{"formula": "Cs2Cu2Br5I", "sg": "Fmm2", "xc": "DFT (PBE)", "formation energy [eV/atom]": -1.01}
{"formula": "CoNiO2", "sg": "P2/m", "xc": "DFT (r2SCAN)", "net magnetic moment [μB/atom]": 0.00}
{"formula": "CrTiSiN", "sg": "R3m", "xc": "DFT (PBEsol)", "net magnetic moment [μB/atom]": 0.17}
{"formula": "Sc2PbSnO6", "sg": "R3", "case": "+6.75% shear strain between [1-100] and [11-20]", "xc": "DFT (r2SCAN)", "computed band gap [eV]": 2.68}
{"formula": "FeCoGeO4", "sg": "Pnma", "xc": "PBE+U", "largest spin moment on one atom [μB]": 3.750}
{"formula": "NbP", "sg": "Fm-3m", "xc": "DFT (PBEsol)", "volume [Å³/atom]": 15.8}
{"formula": "ordered Mg0.5Zn0.5O", "sg": "R3m", "xc": "PBE+D3", "volume [Å³/atom]": 12.3}
{"formula": "spinel CdGa2O4", "sg": "Fd-3m", "case": "+0.5% biaxial strain in the (001) plane", "xc": "HSE06@PBE", "computed smallest direct gap [eV]": 3.290, "experimental value": "unstrained CdGa2O4 (Fd-3m): band gap 3.5 eV (powder, diffuse reflectance)"}